Simulation summary

Q: What does DFT (PBE) give for CaGe2Ni2 [I4/mmm]?
A: The DOS near E_F (about ±0.2 eV) is 0.613 states/eV per atom.

Task: estimate the DFT (PBEsol) result for HfTaReZn [F-43m] (remark: doubtful).
Answer: DOS near E_F (about ±0.2 eV) 0.283 states/eV per atom

Q: What does DFT (PBE) give for A15 Nb3Si?
A: The DOS near E_F (about ±0.2 eV) is 1.346 states/eV per atom.

Q: What does GFN1-xTB (tight binding) give for C2Ge2PbSi3 [Cmm2] (-3% uniaxial strain along [001])?
A: The DOS near E_F (about ±0.2 eV) is 0.279 states/eV per atom, the strain-induced change in total energy is 5.578 meV/atom and the σ (uniaxial, tension positive) is -3.187 GPa.

Task: estimate the revTPSS result for HfSe4Zr [R-3m] (at 6 GPa).
Answer: DOS near E_F (about ±0.2 eV) 0.334 states/eV per atom

Task: estimate the DFT (PBE) result for β-strontium disilicide [I41/amd].
Answer: DOS near E_F (about ±0.2 eV) 0.310 states/eV per atom

Task: estimate the DFT (PBE) result for CSi3 [R3m].
Answer: DOS near E_F (about ±0.2 eV) 0.184 states/eV per atom and mean carrier speed at the Fermi energy 6.543 10⁵ m/s

Task: estimate the PBE+D3(BJ) result for BiITa [P3m1].
Answer: DOS near E_F (about ±0.2 eV) 0.729 states/eV per atom and mean carrier speed at the Fermi energy 3.961 10⁵ m/s

Q: What does DFT-LDA give for Ag3Cu3Sn2 [Pmm2]?
A: The DOS near E_F (about ±0.2 eV) is 0.255 states/eV per atom.

Q: What does DFT (PBEsol) give for InB4P5 [Cm]?
A: The DOS near E_F (about ±0.2 eV) is 0.094 states/eV per atom.

Task: estimate the WC result for Ni3In2Sb2 [C2/m].
Answer: DOS near E_F (about ±0.2 eV) 0.414 states/eV per atom

Task: estimate the DFT (PBEsol) result for Co3RhRu4 [Pmm2] (+2% biaxial strain in the (001) plane).
Answer: DOS near E_F (about ±0.2 eV) 1.206 states/eV per atom, spin polarisation near the Fermi level -0.55 %, maximum site-projected spin moment 1.154 μB and mean in-plane stress σ_∥ (positive = tensile) 10.35 GPa

Q: What does DFT (PBE) give for Ag6AlSb [Pmm2] (-1% uniaxial strain along [010])?
A: The DOS near E_F (about ±0.2 eV) is 0.282 states/eV per atom, the strain-induced change in total energy is 0.261 meV/atom and the σ (uniaxial, tension positive) is -0.439 GPa.

Task: estimate the DFT-LDA result for VMoSSe3 [P3m1] (on the lattice of TaMoSSe3).
Answer: DOS near E_F (about ±0.2 eV) 0.403 states/eV per atom, spin polarisation near the Fermi level -19.39 % and maximum site-projected spin moment 0.591 μB

Q: What does r2SCAN meta-GGA give for cubic perovskite CaMoO3 [Pm-3m]?
A: The DOS near E_F (about ±0.2 eV) is 0.352 states/eV per atom, the G_VRH is 71.29 GPa, the Young's modulus (Voigt–Reuss–Hill average) is 191.8 GPa, the second-order elastic constant C11 is 389.4 GPa, the second-order elastic constant C12 is 115.2 GPa and the second-order elastic constant C44 is 44.54 GPa.

Task: estimate the DFT (PBE) result for Hf2NbN3 [P-3m1] (+4.5% uniaxial strain along [0001], other dimensions held).
Answer: DOS near E_F (about ±0.2 eV) 0.341 states/eV per atom and σ (uniaxial, tension positive) 17.55 GPa

Task: estimate the DFT (PBEsol) result for Al2B6Cu [C2/m] (-2.4% biaxial strain in the (001) plane).
Answer: DOS near E_F (about ±0.2 eV) 0.176 states/eV per atom, strain-induced change in total energy 9.931 meV/atom and mean in-plane stress σ_∥ (positive = tensile) -7.855 GPa

Q: What does DFT (PBE) give for hcp aluminum [P63/mmc] (started as hcp)?
A: The DOS near E_F (about ±0.2 eV) is 0.430 states/eV per atom, the G_VRH is 19.93 GPa, the Young's modulus (Voigt–Reuss–Hill average) is 54.93 GPa and the E − E_fcc is 32.07 meV/atom.
Measurements on Al (Fm-3m) find a shear modulus of 26 GPa (typical value) and a Young's modulus of 69 GPa (bulk).

Task: estimate the DFT (PBE) result for WC-type NbN [P-6m2] (+1.5% biaxial strain in the (11-20) plane).
Answer: DOS near E_F (about ±0.2 eV) 0.100 states/eV per atom, strain-induced change in total energy 10.23 meV/atom and mean in-plane stress σ_∥ (positive = tensile) 10.08 GPa

Q: What does DFT (PBEsol) give for LuMg6Sc [P-6m2] (+3.6% shear strain between [11-20] and [0001])?
A: The DOS near E_F (about ±0.2 eV) is 0.864 states/eV per atom, the strain-induced change in total energy is 1.622 meV/atom and the shearing stress (τ) is 0.667 GPa.

Task: estimate the DFT (PBEsol) result for Ti2AgIn [P4mm] (-1% uniaxial strain along [100]).
Answer: DOS near E_F (about ±0.2 eV) 0.953 states/eV per atom and mean carrier speed at the Fermi energy 2.708 10⁵ m/s

Q: What does DFT (PBEsol) give for Au [Fm-3m]?
A: The DOS near E_F (about ±0.2 eV) is 0.285 states/eV per atom, the mean carrier speed at the Fermi energy is 13.34 10⁵ m/s, the G_VRH is 23.61 GPa, the Young's modulus (Voigt–Reuss–Hill average) is 67.78 GPa, the second-order elastic constant C11 is 192.4 GPa and the second-order elastic constant C12 is 166.1 GPa.
Experiment gives it a shear modulus of 28 GPa (fcc, polycrystal), a Young's modulus of 80 GPa (fcc, 293 K), a C11 of 191 GPa (cubic, 298 K) and a C12 of 169.7 GPa (single crystal, 0 K).

Task: estimate the PW91 result for a sheet of Ca2FeO3Cl (-1% biaxial strain in its plane).
Answer: DOS near E_F (about ±0.2 eV) 0.336 states/eV per atom, spin polarisation near the Fermi level -73.24 % and maximum site-projected spin moment 3.501 μB

Task: estimate the DFT (PBEsol) result for AsBaMg [I4/mmm].
Answer: DOS near E_F (about ±0.2 eV) 0.566 states/eV per atom

Q: What does r2SCAN meta-GGA give for C2SiW [P3m1] (-0.5% uniaxial strain along [11-20])?
A: The DOS near E_F (about ±0.2 eV) is 0.333 states/eV per atom.

Q: What does r²SCAN+rVV10 give for VTa2NbC4 [Pmm2] (-2.25% uniaxial strain along [100], other dimensions held) (remark: doubtful: the average over energy may be far from the value at the Fermi level itself, and can even change the other way)?
A: The DOS near E_F (about ±0.2 eV) is 0.384 states/eV per atom.

Q: What does DFT (PBE) give for Ga2S3 [R-3c] (on the lattice of In2S3) (remark: doubtful)?
A: The DOS near E_F (about ±0.2 eV) is 0.033 states/eV per atom.

Task: estimate the AM05 result for rock-salt tantalum carbide.
Answer: DOS near E_F (about ±0.2 eV) 0.302 states/eV per atom, mean carrier speed at the Fermi energy 9.975 10⁵ m/s, G_VRH 231.3 GPa, Young's modulus (Voigt–Reuss–Hill average) 569.1 GPa, second-order elastic constant C11 784.1 GPa and second-order elastic constant C12 135.6 GPa
In the lab, it shows a shear modulus of 221 GPa, a Young's modulus of 560 GPa, a C11 of 595 GPa (B1, single crystal, ultrasonics) and a C12 of 150 GPa (B1, single crystal, neutron data).

Q: What does PBE+U give for MnZnO2 [P3m1] (+3% biaxial strain in the (0001) plane)?
A: The DOS near E_F (about ±0.2 eV) is 0.035 states/eV per atom, the spin polarisation near the Fermi level is 75.12 % and the maximum site-projected spin moment is 4.482 μB.

Task: estimate the vdW-DF-C09 result for GeNi4Si3 [R3].
Answer: DOS near E_F (about ±0.2 eV) 0.353 states/eV per atom

Q: What does PW91 give for CaF2-type cobalt disilicide?
A: The DOS near E_F (about ±0.2 eV) is 0.351 states/eV per atom, the mean carrier speed at the Fermi energy is 7.382 10⁵ m/s, the G_VRH is 65.25 GPa, the Young's modulus (Voigt–Reuss–Hill average) is 174.7 GPa, the second-order elastic constant C11 is 238.3 GPa and the second-order elastic constant C12 is 151.1 GPa.
Experiment gives it a Young's modulus of 160 GPa, a C11 of 225 GPa (single crystal, 298 K, ultrasonic) and a C12 of 138 GPa (single crystal, 298 K, ultrasonic).

Task: estimate the SCAN result for La3Si2 [P4/mbm] (-1.6% biaxial strain in the (001) plane).
Answer: DOS near E_F (about ±0.2 eV) 0.978 states/eV per atom